When cubic Ba3AsBr3 in Pm-3m is calculated with optB88-vdW, the volume is 40.2 Å³/atom.
We ran DFT (PBEsol) on Ag2HgSnS2TeSe in P1 and found that its volume is 26.7 Å³/atom.
When In2PTe in P4/mmm is calculated with r2SCAN meta-GGA, the volume is 25.5 Å³/atom.
We ran DFT-LDA on rhombohedral PtCoO2 in R-3m (pressurized to 15 GPa) and found that its volume is 9.4 Å³/atom.
When fcc Al (ε_[111] = -3.6%, uniaxial) is calculated with PBEsol+D3 (remark: doubtful: the k-mesh, or the interpolation on it, may be too coarse), the volume is 15.6 Å³/atom. When unstrained Al (Fm-3m) is measured, the volume is 16.41 Å³/atom (diffraction).
We ran HSE06 hybrid DFT on monoclinic ordered Ba0.75Ca0.25ZnGe in C2/m and found that its volume is 26.6 Å³/atom.
When tetragonal ordered KMgP0.5As0.5 in P4mm is calculated with mBEEF, the volume is 25.8 Å³/atom.
We ran DFT-LDA on orthorhombic Ag2GeS3 in Imm2 and found that its volume is 21.0 Å³/atom. As measured, Ag2GeS3 (Cmc21) has a volume of 22.06 Å³/atom (diffraction).
When orthorhombic Zr3NbC4 in Cmmm is calculated with HSE06 hybrid DFT, the volume is 12.4 Å³/atom.
When tetragonal ZrGeO4 in I41/amd (-0.5% biaxial strain parallel to (001)) is calculated with PET-MAD-S 1.6 (machine-learned potential), the volume is 11.7 Å³/atom. Experimentally, unstrained ZrGeO4 (I41/a) has a volume of 10.41 Å³/atom (diffraction).
When tetragonal Ba2CoZnN in P4/mmm is calculated with MS0, the volume is 23.5 Å³/atom.
When ZrNI in P4/nmm is calculated with HSE06+D3(BJ), the volume is 20.7 Å³/atom.
When tetragonal Ta2AuAl in P4/mmm is calculated with r2SCAN meta-GGA, the volume is 16.8 Å³/atom.
We ran r2SCAN meta-GGA on tetragonal BeSiBi2 in I-42d and found that its volume is 27.2 Å³/atom.
We ran DFT (PBEsol) on tetragonal ZrPt2Zn in P4/mmm and found that its volume is 16.0 Å³/atom.
We ran r2SCAN meta-GGA on tetragonal ordered Sc0.2Ga0.8N in I-4m2 and found that its volume is 12.0 Å³/atom.
When tetragonal Ca2Ru2GaSi in P4mm is calculated with PET-MAD-S 1.6 (machine-learned potential), the volume is 20.9 Å³/atom.
When Cs6Au4BrCl in I4/mmm is calculated with DFT (PBEsol), the volume is 36.2 Å³/atom.
We ran HSE06 hybrid DFT on Cs2KRbTe2 in P-4m2 and found that its volume is 55.0 Å³/atom.
When rhombohedral SrMg2P2O8 in R-3 is calculated with MACE-MPA-0 (machine-learned potential), the volume is 11.8 Å³/atom.
When InB4N3P2 in Imm2 is calculated with PET-MAD-S 1.6 (machine-learned potential), the volume is 10.2 Å³/atom.
When Na6OSe2 in P-3m1 is calculated with SevenNet-l3i5+D3(BJ) (machine-learned potential), the volume is 19.4 Å³/atom.
We ran r²SCAN+rVV10 on Ta4Si3GeS4 in I-42m and found that its volume is 15.5 Å³/atom.
When tetragonal Nb4W in I4/m is calculated with vdW-DF3-opt2, the volume is 17.3 Å³/atom.
We ran SG4 on tetragonal ZrAlN2 in I41/amd and found that its volume is 10.3 Å³/atom.
When tetragonal MnGaAl in P42/mmc is calculated with HSE06 hybrid DFT (remark: doubtful), the volume is 17.9 Å³/atom.
We ran r2SCAN meta-GGA on cubic TiIrCo4 in F-43m (remark: doubtful) and found that its volume is 12.1 Å³/atom.
When cubic CoNi3Si8 in Pm-3m (ε_[110] = -1.5%, uniaxial) is calculated with DFT-LDA, the volume is 12.5 Å³/atom.
We ran DFT (PBEsol) on trigonal ordered Sn0.25Ge0.625Si0.125 in P3m1 (ε_[0001] = -3%, uniaxial) and found that its volume is 24.8 Å³/atom.
When β-TeO3 (-1.6% biaxial strain parallel to (10-10)) is calculated with rMS-RPBEl, the volume is 11.9 Å³/atom. Experiment gives unstrained TeO3 (R-3c) a volume of 11.35 Å³/atom (diffraction).
When hexagonal Si3C in P63mc is calculated with HSE06 hybrid DFT, the volume is 14.7 Å³/atom.
We ran DFT (PBEsol) on monoclinic Nb2S5 in C2/m and found that its volume is 26.0 Å³/atom.